At the PBE+D3(BJ) level, ReSSe (P3̄m1) (-2% (0001) biaxial strain) shows a volume of 17.6 Å³/atom.
According to r2SCAN, HfTaV4N6 (P3m1) (-2.4% biaxial strain in the (10-10) plane) has a volume of 9.4 Å³/atom.
At the PBEsol level, Cu10Hg2Sb4S13 (I-42m) shows a volume of 19.4 Å³/atom.
Measurements on TiN (Fm-3m) find a volume of 9.49 Å³/atom (diffraction). According to PBE, TiN has a volume of 9.6 Å³/atom.
At the PBE level, Sn2Ge5Si5 (P3m1) (+1% uniaxial strain along [11-20]) shows a volume of 24.4 Å³/atom.
According to rev-vdW-DF2, WNbSe₃Te (P3m1) (+2% (0001) biaxial strain) has a volume of 23.0 Å³/atom.
At the r2SCAN level, ordered Hf₀.₅Zr₀.₅Se₂ (I4̄m2) shows a volume of 26.8 Å³/atom.
At the PBE+D2 level, MoNb (Pm3̄m) shows a volume of 16.8 Å³/atom.